First-principles data

According to Vashishta (force field), coesite (SiO2) (C2/c) has a volume per atom of 11.8 A^3/atom. When it is measured, the volume is 11.38 Å³/atom (diffraction).

At the PBEsol level, trigonal LiLaAg2P2 (P-3m1) shows a bulk modulus B0 of 88 GPa.